Q: What does r²SCAN give for Sr4MgSe5 [I4/mmm]?
A: The direction-averaged hole mass m_h (harmonic mean) is 0.550 m₀.

Q: What does rev-vdW-DF2 give for Pd2GeS6 [C2/m]?
A: The direction-averaged hole mass m_h (harmonic mean) is 0.907 m₀ and the median optical transition energy E_med is 2.254 eV.

Task: estimate the PBEsol result for PbPdSe2O6 [C2/c] (keeping the BaPdSe2O6 lattice).
Answer: direction-averaged hole mass m_h (harmonic mean) 1.520 m₀

Task: estimate the PBEsol result for Sr2SnO4 (strontium orthostannate) [P21/c] (uniaxial strain ∥ [010]: +0.8%) (remark: doubtful).
Answer: direction-averaged hole mass m_h (harmonic mean) 3.173 m₀

Q: What does HSEsol give for ScAl3S4F4 [P3m1] (remark: doubtful)?
A: The direction-averaged hole mass m_h (harmonic mean) is 2.887 m₀.

Q: What does r2SCAN+D3(BJ) give for Mg2Al2Se5 [P-3m1] (pressure: 2 GPa)?
A: The direction-averaged hole mass m_h (harmonic mean) is 0.680 m₀.

Task: estimate the r²SCAN result for BaPbIn4O8 [Pm] (remark: doubtful).
Answer: direction-averaged hole mass m_h (harmonic mean) 3.057 m₀

Q: What does BLYP+D3 give for Sr2CaNAs [Imma]?
A: The direction-averaged hole mass m_h (harmonic mean) is 0.253 m₀.

Q: What does r²SCAN give for ordered AlP0.25As0.75 [Amm2] (keeping the Ga4PAs3 lattice)?
A: The direction-averaged hole mass m_h (harmonic mean) is 0.288 m₀.

Task: estimate the SCAN result for Pb4CaTe5 [R-3m].
Answer: direction-averaged hole mass m_h (harmonic mean) 0.147 m₀

Q: What does r²SCAN give for a freestanding sheet of HfSn2S6?
A: The direction-averaged hole mass m_h (harmonic mean) is 0.398 m₀.

Q: What does MVS give for CO2 (carbon dioxide) [P42/mnm] (pressure: 3 GPa) (remark: doubtful)?
A: The direction-averaged hole mass m_h (harmonic mean) is 2.429 m₀.

Task: estimate the LDA result for ZnAlInS2Te2 [C2] (remark: doubtful).
Answer: direction-averaged hole mass m_h (harmonic mean) 0.314 m₀

Q: What does HSE06 give for C4H10Cl2N10Zn [C2/c] (remark: doubtful)?
A: The direction-averaged hole mass m_h (harmonic mean) is 9.232 m₀.

Task: estimate the PBEsol result for InAl5P5Sb [Cm] (remark: doubtful).
Answer: direction-averaged hole mass m_h (harmonic mean) 0.283 m₀

Task: estimate the PBEsol result for ordered CdS0.8Se0.2 [R3m].
Answer: direction-averaged hole mass m_h (harmonic mean) 0.292 m₀

Q: What does LDA give for Ba4Sb2S [I4/mmm]?
A: The direction-averaged hole mass m_h (harmonic mean) is 0.517 m₀.

Q: What does TASK give for InSiS3 [P-31m]?
A: The direction-averaged hole mass m_h (harmonic mean) is 2.374 m₀.

Q: What does MS1 give for KAg3CdC6N6 [P312] ((0001) plane strained biaxially by +1%)?
A: The direction-averaged hole mass m_h (harmonic mean) is 1.132 m₀, the strain energy is -0.091 meV/atom and the average of the two in-plane principal stresses (tension taken as positive) is 0.142 GPa.

Task: estimate the r²SCAN result for ordered HfSn0.5Ge0.5O4 [Cmmm] (keeping the Hf2TiGeO8 lattice).
Answer: direction-averaged hole mass m_h (harmonic mean) 1.692 m₀, Hill shear modulus 113.8 GPa, E_Hill 299.5 GPa, ν_VRH 0.316 and longitudinal sound velocity v_l (polycrystalline) 7.106 km s⁻¹

Q: What does r²SCAN give for Rb3NbSe2Te2 [Fmm2]?
A: The direction-averaged hole mass m_h (harmonic mean) is 0.998 m₀.

Q: What does PBEsol give for ordered Al0.25Ga0.75P0.25As0.5Sb0.25 [P1]?
A: The direction-averaged hole mass m_h (harmonic mean) is 0.130 m₀.

Task: estimate the rev-vdW-DF2 result for hydrogen bromide phase III ((001) plane strained biaxially by -2.4%).
Answer: direction-averaged hole mass m_h (harmonic mean) 1.094 m₀, strain energy 1.180 meV/atom and average of the two in-plane principal stresses (tension taken as positive) -0.303 GPa

Task: estimate the r2SCAN+rVV10 result for C26H8Br2F14N2O4 [P-1] (at 0.5 GPa) (remark: doubtful).
Answer: direction-averaged hole mass m_h (harmonic mean) 4.823 m₀

Q: What does PBEsol give for Cs2GaH4F [P4/mmm]?
A: The direction-averaged hole mass m_h (harmonic mean) is 0.680 m₀, the Hill shear modulus is 13.00 GPa, the E_Hill is 32.37 GPa, the C11 is 40.79 GPa and the C12 is 1.36 GPa.

Q: What does HSE06 give for MgSiO3 post-perovskite [Cmcm] (-1.2% uniaxial strain along [100]) (remark: doubtful)?
A: The direction-averaged hole mass m_h (harmonic mean) is 1.154 m₀.

Q: What does LDA give for TeAsI [P21/m] ((100) biaxial strain, ε_∥ = +2.4%, ε_⊥ = 0)?
A: The direction-averaged hole mass m_h (harmonic mean) is 0.956 m₀.

Q: What does GLLB-SC give for CdAs2 (cadmium diarsenide) [I4122] ((100) plane strained biaxially by -0.8%) (remark: doubtful)?
A: The direction-averaged hole mass m_h (harmonic mean) is 0.213 m₀.
Experiment gives unstrained CdAs2 (tetragonal, I4122) a hole mass of 0.094 m_e (single crystal, longitudinal, cyclotron resonance).

Task: estimate the PBEsol result for SrB2S4 [R-3].
Answer: direction-averaged hole mass m_h (harmonic mean) 1.652 m₀

Q: What does r2SCAN+D3(BJ) give for LaClAt2 [R3m]?
A: The direction-averaged hole mass m_h (harmonic mean) is 0.534 m₀, the Hill shear modulus is 7.41 GPa, the E_Hill is 19.83 GPa, the C11 is 50.08 GPa and the C12 is 35.71 GPa.

Task: estimate the r2SCAN+D3(BJ) result for SnTeS4 [P-1] (+0.5% biaxial strain in the (100) plane).
Answer: direction-averaged hole mass m_h (harmonic mean) 0.962 m₀, strain energy 0.565 meV/atom and average of the two in-plane principal stresses (tension taken as positive) 0.388 GPa

Q: What does r²SCAN give for O3-lithium chromium oxide (remark: not the ground state)?
A: The direction-averaged hole mass m_h (harmonic mean) is 3.497 m₀ and the maximum atom-resolved spin moment is 2.871 μB.
In the lab, it shows an ordered moment of 2.68 μB (for Cr, give or take 0.13).